Computed values

Crystal & Space group & Case & measured & Theory & Remark & Static k value \\
\hline
ordered ZnS0.5Se0.5 & R3m & at a pressure of 3 GPa & - & DFT-PBE & - & 9.5 \\
ordered Mg0.5Cd0.5S & R-3m & - & - & DFT-PBEsol & - & 21.4 \\
anatase-type zirconium(IV) oxide & - & +3% [001] uniaxial strain, lateral dimensions fixed & unstrained ZrO2 (phase not stated): static permittivity 25 & DFT-PBEsol & - & 16.3 \\
Cd2Mg2SeTe3 & Fmm2 & ε_biax = +2.4% in the (001) plane & - & DFT-PBEsol & doubtful & 9.7 \\
NaCl-type silver monochloride & - & +1.5% axial strain in the [110] direction & unstrained AgCl (Fm-3m): static permittivity 12.3 (at 2 MHz) & DFT-PBEsol & - & 12.3 \\
3R-silver aluminium oxide & - & - & - & DFT-PBE & - & 10.7 \\
kyawthuite (BiSbO4) & C2/c & +2% biaxial strain in the (001) plane, other dimensions held & unstrained BiSbO4 (C2/c): static permittivity 20.1 (powder, dielectric measurement at 1 MHz) & DFT-PBEsol & - & 22.3 \\
Al2GaInN4 & P-42m & +4.5% [110]/[001] shear strain & - & DFT-PBEsol & - & 10.2 \\
defect chalcopyrite HgGa2S4 & I-4 & +1.5% biaxial strain in the (001) plane, other dimensions held & - & DFT-PBEsol & - & 11.9 \\
TiSiO4 (titanium orthosilicate) & Cmmm & - & Ti0.5Si0.5O2 (alloy): static permittivity 23 (sol-gel film calcined at 600 C, 0.5 kHz to 13 MHz, approximate) & DFT-PBEsol & doubtful & 102.5 \\
cubic dilithium sulfide & - & ε_biax = -1% in the (001) plane & - & AM05 & - & 7.4 \\
HfZrO4 & P-4m2 & +1% biaxial strain in the (001) plane & Hf0.5Zr0.5O2 (alloy): static permittivity 61 (10 nm film, 1 kHz, zero bias, oxygen-deficient (0.1 s ozone dose), mixed orthorhombic/tetragonal, small-signal capacitance) & DFT-PBEsol & - & 90.6 \\